With SevenNet-0+D3(BJ) (machine-learned potential), we obtain for GaAlN2 [Pmn21] (-0.8% biaxial strain in the (001) plane) a volume per atom of 10.8 Å³/atom.
With PBEsol, we obtain for Hf₂LaNaO₆ [I-42m] (remark: without LO-TO splitting) a highest Γ-point phonon frequency of 826 cm⁻¹.
Calculations on K2PdCl4 [P4/mmm] with PBE (remark: doubtful) yield a lattice parameter c of 4.215 angstrom. In experiments on it, a = 7.04, c = 4.1 Å (tetragonal).
Calculations on 2H delafossite silver aluminate with HSE06@PBE yield a computed energy band gap of 2.87 eV. In experiments on AgAlO2 (Pna21), the band gap is 2.83 eV.
With MACE-MPA-0 (machine-learned potential), we obtain for CsLaO2 [P4mm] (remark: doubtful: it relaxed to a cell whose proportions differ from the given one's by over 8%) a GH of 9.77 GPa, a Hill-averaged Young's modulus of 26.22 GPa, an elastic stiffness coefficient c11 of 52.43 GPa, an elastic stiffness coefficient c12 of 49.81 GPa, an elastic stiffness coefficient c13 of 14.06 GPa and an elastic stiffness coefficient c33 of 26.31 GPa.
With HSE06@PBE, we obtain for CdMgTe₂ [P3m1] (shear strain of +4.5% between the [1-100] and [0001] directions) a computed energy band gap of 1.91 eV.
Calculations on Al [Fm-3m] with LDA yield a speed of sound (shear waves, polycrystal) of 3.535 km/s and a Debye temperature ΘD from the average sound velocity of 469.4 K. Measurements on it find a transverse speed of sound of 3040 m/s (298 K, rolled) and a Debye temperature of 428 K (fcc).
With AM05, we obtain for CoTe₂Zn [P-3m1] (-1.5% [11-20] uniaxial strain) a volume per atom of 19.4 Å³/atom.
With HSE06@PBE, we obtain for S₃Se₅Sn₄ [Cm] ((010)-plane biaxial strain: -4.5%, cell clamped out of plane) a computed lowest direct band-gap energy E_dir of 0.924 eV.
Calculations on Mo₂NbS₈W [Pmm2] (-3% [010] uniaxial strain) with rev-vdW-DF2 yield an electronic DOS in a window of about ±0.4 eV centered on the Fermi energy of 0.239 states/eV per atom, an E_strained − E_unstrained of 4.078 meV per atom and an applied uniaxial stress (σ > 0 for tension) of -2.337 GPa.
Calculations on Al₃Cu₂ [P-3m1] with PBE yield an electronic DOS in a window of about ±0.2 eV centered on the Fermi energy of 0.281 states/eV per atom.
With MACE-MPA-0 (machine-learned potential), we obtain for GeSc2Se4 [I-4m2] a ΔEf of -1.20 eV per atom.
Calculations on In3Sn [C2/m] with PBEsol (remark: without LO-TO splitting) yield a highest Γ-point phonon frequency of 111 cm⁻¹.
Calculations on bismuth chloride (BiCl₃) [Pm-3m] (ε_biax = +1% in the (001) plane) with PBEsol yield an E_strained − E_unstrained of 2.300 meV per atom and a mean in-plane normal stress in the tension-positive convention of 0.936 GPa.
Calculations on TiMo [Cmmm] with rSCAN yield a volume per atom of 15.8 Å³/atom.
With optB88-vdW, we obtain for Sr2HfZrO6 [Pmm2] (at 3 GPa) (remark: doubtful: this method may have relaxed the cell to another structure than the given one) a me* of 0.51 m_0.
Calculations on SnCuO2 [Cm] with rVV10 yield a ΔEf of -0.93 eV per atom.
With r2SCAN, we obtain for TaCr2 [P63/mmc] an electronic DOS in a window of about ±0.4 eV centered on the Fermi energy of 0.883 states/eV per atom.
With MEAM (force field), we obtain for cobalt (Co) [Fm-3m] (+1.5% [111] uniaxial strain) a volume per atom of 11.1 Å³/atom. Experimentally, unstrained Co (Fm-3m) has a volume of 11.17 Å³/atom (diffraction).
With HSE06, we obtain for a free-standing 2D crystal of Br₃Cl₃Ti₂ (biaxial in-plane strain ε = +0.5%) a largest local magnetic moment (spin contribution) of 0.907 μ_B.
With PBEsol, we obtain for HZO (HfZrO₄) [I4₁/a] a me* of 0.82 m_0.
With LDA, we obtain for LiNaNbO₆Ta [R3] a frequency of the lowest Γ-point optical mode (negative values denote imaginary frequencies) of 134.1 cm⁻¹.
Calculations on cinnabar mercury telluride with PBE yield a me* of 0.51 m_0. Experiment gives HgTe (phase not stated) an electron mass of 0.03 m_e (bulk, approximate value).
Calculations on 2H-CuO₂Y (3 GPa) with PBE yield a me* of 0.73 m_0.